Simulation summary

| Formula | Symmetry | Case | measured | Theory | Remark | Computed electronic band gap [eV] |
|---|---|---|---|---|---|---|
| tetragonal BaCaSn2O6 | P4/mmm, tetragonal | - | - | r2SCAN meta-GGA | - | 2.05 |
| trigonal GaAl5N6 | P3m1, trigonal | at the lattice parameters of InAl5N6 | - | DFT (PBE) | - | 3.03 |
| tetragonal HfS2 | P42/mnm, tetragonal | - | HfS2 (P-3m1): band gap 1.96 eV (indirect) | DFT (PBE) | - | 0.36 |
| GaBP2 | P3m1 | +1% uniaxial strain along [0001] | - | DFT (PBE) | - | 0.32 |
| CuInCl4 | Cmmm | at 6 GPa | - | GW (G0W0@PBE) | - | 1.15 |
| monoclinic Sc4Se3Te3 | C2, monoclinic | strained +2.4% in shear between [010] and [001] | - | WC | - | 0.65 |
| γ-CuI | F-43m | - | band gap 3.0 eV (approximate) | PBEsol+U | - | 1.91 |
| rhombohedral SnHfO3 | R-3, rhombohedral | (0001)-plane biaxial strain: -1.5% | - | HSE06 hybrid DFT | - | 2.86 |
| Ga2Al2PSb3 | P-4m2 | - | - | HSE06 hybrid DFT | - | 1.13 |
| α′-NaV2O5 | - | Pmmn before relaxation | optical gap 0.9 eV (single crystal, 300 K, ellipsometry) | DFT (PBEsol) | doubtful: the gap is so narrow that the bands may be crossed or inverted | 0.11 |
| monoclinic YAlTaNbO8 | P2, monoclinic | - | - | r2SCAN meta-GGA | - | 3.80 |
| hexagonal Ba2Ag2CSe | P-6m2, hexagonal | under an applied pressure of 1 GPa | - | DFT (PBE) | - | 0.00 |